{"compound": "W₂SSe₃", "system": "2D form", "method": "DFT (LDA)", "remark": "doubtful", "conduction band minimum below the vacuum level [eV]": 4.12}
{"compound": "SrTiO3", "space_group": "Amm2", "experimental value": "SrTiO3 (cubic perovskite, Pm-3m): highest zone-centre phonon 544 cm⁻¹ (single crystal, 300 K, infrared ellipsometry)", "method": "DFT (PBEsol)", "remark": "without LO-TO splitting", "highest Γ-point phonon frequency [cm⁻¹]": 545}
{"compound": "MnFe₂Co₂", "space_group": "Imm2, orthorhombic", "system": "uniaxial strain ε = -2% along [100]", "method": "DFT (PBEsol)", "remark": "doubtful", "density of states within about 0.2 eV of the Fermi energy [states/eV per atom]": 1.550, "spin polarization P close to the Fermi level [%]": 2.91, "largest atomic spin magnetic moment [Bohr magnetons]": 1.393, "energy relative to the unstrained structure [meV per atom]": 3.501, "uniaxial stress (tension positive) [GPa]": -6.401}
{"compound": "W₃MoS₂Se₆", "space_group": "P3m1, trigonal", "method": "GFN1-xTB (tight binding)", "hole conductivity effective mass (directional harmonic mean) [m₀]": 0.936}
{"compound": "CdFe₂O₄", "space_group": "I4₁/amd, tetragonal", "system": "under biaxial strain of -2% in the (001) plane", "method": "DFT (PBE)", "magnetic moment per atom [Bohr magnetons per atom]": 0.00}
{"compound": "GaAlNSb", "space_group": "P3m1", "method": "DFT (PBEsol)", "density of states within about 0.2 eV of the Fermi energy [states/eV per atom]": 0.370, "mean magnitude of the group velocity on the Fermi surface [10⁵ m/s]": 6.073}
{"compound": "Pb2ZrTiO6", "space_group": "Pmm2", "method": "RPBE", "remark": "doubtful", "hole conductivity effective mass (directional harmonic mean) [m₀]": 0.535}
{"compound": "AgGaSn", "space_group": "I4mm, tetragonal", "method": "PET-OMat-S (machine-learned potential)", "elastic tensor component C11 [GPa]": 66.38, "elastic tensor component C12 [GPa]": 44.28, "elastic tensor component C13 [GPa]": 45.71, "elastic tensor component C33 [GPa]": 66.09, "elastic tensor component C44 [GPa]": -0.16}
{"compound": "TlH", "space_group": "Fm3̄m, cubic", "method": "PET-OMAD-S (machine-learned potential)", "cell volume per atom [Å³ per atom]": 17.3}
{"compound": "KSrFe₄As₄", "space_group": "C2/m, monoclinic", "method": "LAK", "cell volume per atom [Å³ per atom]": 19.3}
{"compound": "GaInN₂", "space_group": "R3̄m, rhombohedral", "method": "MACE-MPA-0 (machine-learned potential)", "remark": "without LO-TO splitting", "highest Γ-point phonon frequency [cm⁻¹]": 537}
{"compound": "Al₃PAs₂", "space_group": "Imm2, orthorhombic", "system": "+2% strain along [100], no Poisson relaxation", "method": "DFT (PBE)", "energy relative to the unstrained structure [meV per atom]": 3.665, "uniaxial stress (tension positive) [GPa]": 2.610}
{"compound": "Cu2FeGeS4", "space_group": "I-42m", "method": "DFT (r2SCAN)", "remark": "doubtful: it includes the strain energy of another functional's geometry", "ΔHf [eV/atom]": -0.47}
{"compound": "CoPd₃Si₄", "space_group": "Pm, monoclinic", "system": "under biaxial strain of -2.4% in the (001) plane", "method": "DFT (PBEsol)", "length of lattice vector a [Å]": 5.336, "lattice constant b [Å]": 3.261, "c-axis length [Å]": 6.160, "density ρ [g/cm³]": 7.600, "average nearest-neighbor distance [Å]": 2.344, "minimum first-shell coordination distance d_min of Si [Å]": 2.290}
{"compound": "alpha-GeSe", "space_group": "Pnma", "experimental value": "volume 22.91 Å³/atom (diffraction)", "method": "rVV10", "cell volume per atom [Å³ per atom]": 24.9}
{"compound": "FeI₂", "system": "2D form", "method": "DFT (PBEsol)", "calculated bandgap energy [eV]": 0.00}